Simulation summary

1. silicon disulfide, (010) film, t ≈ 12 Å, outermost S atoms replaced with Se: hybrid DFT (HSE06) calculated smallest valence-to-conduction band gap at the same k-point 3.297 eV
2. fluorite-type PtIn2(3 1 1) surface, d_slab = 9.6 Å: DFT (LDA) density of states within about 0.2 eV of the Fermi energy 0.540 states/eV per atom
3. orthorhombic Mg3HgTe2Se2 (Cmm2): DFT (r2SCAN) bulk modulus B 43 GPa
4. half-Heusler ZrIrAs(1 1 0) surface, d_slab = 4.3 Å: HSE12s ionization potential 3.80 eV
5. cubic Nb4SbSe8(0 0 1) surface (F-43m), d_slab = 10.6 Å: hybrid DFT (HSE06) calculated band gap Eg 0.00 eV
6. tetragonal RbSrCl2Br(1 0 0) surface (P4/mbm), d_slab = 11.4 Å: MVS EA 1.41 eV
7. monoclinic LaY3LuP5 (Cm): hybrid DFT (HSE06) calculated band gap Eg 0.00 eV
8. monoclinic Sr3In2As4 (C2/m): DFT (r2SCAN) cell volume per atom 30.8 Å³ per atom
9. trigonal titanium disilicide (P3_212), point defect Zn_Ti, on 1 of 9 sublattice sites: DFT (r2SCAN) cell length a 4.711 Å, cell length c 6.564 Å, mean dopant-site bond length (CN = 10) 2.750 Å, atomic volume change ΔΩ/Ω0 0.434 %
10. tetragonal La10Co2InSn (I4/mmm): SevenNet-l3i5 (machine-learned potential) (remark: doubtful: the cell and its end members may not have kept one structure) ΔE_mix vs. P4/mmm La5CoSn and P4/mmm La5CoIn 0.552 meV atom⁻¹
11. RuSb (Pnma): DFT (PBEsol) cell length a 5.844 Å, unit cell dimension b 3.816 Å, cell length c 6.506 Å, volumetric mass density 10.20 g/cm³, average nearest-neighbour interatomic distance 2.607 Å, minimum distance between any two atoms 2.607 Å; vs measured: a = 5.961, b = 3.702, c = 6.58 Å (diffraction, on the paper's own axes)
12. cubic cadmium peroxide (Pa-3), point defect V_O⁰, in the cadmium-rich limit, using a cell of 24 atoms: MS1 (remark: doubtful: it includes the strain energy of another functional's geometry) formation energy -0.31 eV
13. zinc silicate-V, point defect In_Zn (site 2 of 3), on 1 of 8 sublattice sites: r2SCAN+D3(BJ)-ATM substitution energy 2.24 eV
14. AgP2VS6, neutral S vacancy (site 1 of 3) in a sheet, 20-atom cell: hybrid DFT (HSE06) (remark: not the ground state) M_tot per cell 4 μB, max. atomic spin moment ms 1.821 μB
15. rhombohedral LaAlS3 (R-3c): OFR2 cell volume per atom 20.1 Å³ per atom
16. Rb2LiCrI6, (10-10) film, ≈14-Å-thick layer with the outermost I substituted by Br, indices in the ordered crystal's lattice basis: SOGGA magnetization M 0.30 μB/atom
17. cubic ordered Sn0.5Ge0.5 (F-43m): DFT (r2SCAN) density of states within about 0.4 eV of the Fermi energy 0.037 states/eV per atom
18. orthorhombic SrMg2Au (Cmcm), point defect La_Sr, on 1 of 8 sublattice sites: SOGGA11 density of states within about 0.4 eV of the Fermi energy 0.583 states/eV per atom
19. tetragonal RuPtNi2Al4 (P4/mmm), point defect Cu_Pt, on 1 of 4 sublattice sites: DFT (r2SCAN) cell length a 4.156 Å, cell length c 5.850 Å, mean dopant-site bond length (CN = 8) 2.555 Å, atomic volume change ΔΩ/Ω0 -0.602 %
20. tetragonal Ti4IrAu(1 1 0) surface (P4/mmm), d_slab = 4.3 Å: PET-OMAD-S (machine-learned potential) surface energy γ 1.86 J/m^2
21. tetragonal LaAg2Si2(1 0 0) surface (I4/mmm), d_slab = 4.3 Å: SCAN+rVV10 (remark: doubtful: it includes the strain energy of another functional's geometry) surface energy γ 1.45 J/m^2
22. orthorhombic ZrNbCN (Pmm2), point defect O_N (next to 4 Nb and 2 Zr), on 1 of 8 sublattice sites: DFT (PBEsol) density of states within about 0.4 eV of the Fermi energy 0.302 states/eV per atom
23. trigonal Nb2CN (P3m1), point defect V_Nb⁰ (site 2 of 4), 32-atom simulation cell: PBEsol+DMFT largest long-lived d-shell local moment in the paramagnetic state 0.104 μB, instantaneous d-shell moment (maximum over sites) 1.651 μB
24. δ-Pd2Al3 (P-3m1): rev-vdW-DF2 density of states within about 0.4 eV of the Fermi energy 0.239 states/eV per atom